First-principles data

We ran GGA-PBEsol on Bi16Au12La11As (space group P1, no. 1) and found that its energy of formation is -0.8 eV per atom.

When MoGa15Se40 (space group P1, no. 1) is calculated with HSE06 hybrid DFT, the calculated band gap is 1.1 eV.

We ran r2SCAN meta-GGA on ZnMnAl4Se8 (space group P-4) and found that its density is 4.14 g/cm³, its energy above competing phases is 1 meV/atom and its cohesive energy is 3.81 eV/atom.

We ran r2SCAN meta-GGA on PtCuBiS3 (001) (space group P212121, no. 19) and found that its surface energy is 0.3 J/m².

We ran r2SCAN meta-GGA on wurtzite-derived Zn2SbN3 and found that its energy of formation is 0.0 eV per atom.

When Zn2PtMn (space group Pmmn, no. 59) is calculated with r2SCAN meta-GGA, the net moment is 0.0 μB per atom.

When Ag2Te2Se (20-1) (space group R-3m, no. 166) is calculated with r2SCAN+rVV10, the surface energy is 0.4 J/m².

We ran HSE06+D3 on ZrLi2I6 (space group R-3, no. 148) and found that its calculated band gap is 2.5 eV.

When Zr3NaN4 (space group Cmmm, no. 65) is calculated with r2SCAN meta-GGA, the volume is 12 Å³ per atom.

We ran r2SCAN+rVV10 on Cu5CoSc6 (space group Immm, no. 71) and found that its energy of formation is -0.3 eV per atom.

We ran G₀W₀@r2SCAN on HgNa2F4 (space group I41/amd, no. 141) and found that its calculated band gap by G0W0 is 5.82 eV.

We ran HSE06 with spin-orbit coupling on SnHfO4 (space group Cmmm, no. 65) and found that its band gap with spin-orbit coupling in HSE06 is 4.20 eV, its spin splitting at the valence edge in HSE06 is 0.000 meV, its linear coefficient of the valence edge's spin splitting in HSE06 is 0.00 eV Å, its share of Rashba's pattern in the valence edge's spins in HSE06 is 0.00 %, its spin splitting at the conduction edge in HSE06 is 0.000 meV and its linear coefficient of the conduction edge's spin splitting in HSE06 is 0.00 eV Å.

When the (103) surface of NdFe2Ge2 (space group I4/mmm) is calculated with RPBE, the adsorption energy of COOH by RPBE is -0.92 eV, the adsorption energy of HCOO by RPBE is -2.01 eV and the adsorption energy of COOH less that of HCOO by RPBE is 1.088 eV.

We ran r2SCAN meta-GGA on Ti5ZrMg4O16 (001) (space group Cm, no. 8) (remark: may be polar) and found that its surface energy is 1.1 J/m².

When Zn2CaBa3 (space group P4mm, no. 99) is calculated with GGA-PBEsol, the bulk modulus is 18 GPa.

When the (0001) surface of BiTiRuO6 (space group P312) is calculated with r2SCAN meta-GGA, the ionization potential is 5.1 eV.

We ran r2SCAN+rVV10 on Ga2Te5 (space group C2/m, no. 12) and found that its calculated band gap is 0.5 eV. In the lab, Ga2Te5 (I4/m) shows a smallest direct gap of 1.36 eV (film, optical absorption corrected for scattering).

When NbTaMgBa3O9 (space group P3m1, no. 156) is calculated with r2SCAN meta-GGA, the energy of formation is -3.3 eV per atom.

We ran B3LYP on antifluorite Mg2Ge (space group Fm-3m, no. 225) and found that its volume is 22 Å³ per atom.

We ran HSE06 hybrid DFT on AgCsO (space group I4/mmm, no. 139) and found that its energy of formation is -0.7 eV per atom.

When Ti2Si3 (112) (space group Pmmn, no. 59) (slab: large) is calculated with RPBE, the adsorption energy of H by RPBE is -0.161 eV.

We ran HSE06 hybrid DFT on a neutral O vacancy in ScGaO3 (space group C2/m) (O-rich) and found that its defect formation energy is 4.7 eV.

We ran r2SCAN meta-GGA on HoPd6Cu6 (space group Immm) and found that its energy of formation is -0.4 eV per atom.

When Ga3Ca2Ge (space group Pmm2, no. 25) is calculated with r2SCAN+rVV10, the elongation of the equilibrium shape is 1.03, the flatness of the equilibrium shape is 1.03, the mean surface energy of the equilibrium shape is 1.004 J/m², the formation energy of a 5 nm particle is -0.434 eV per atom and the sphericity of the equilibrium shape is 0.94.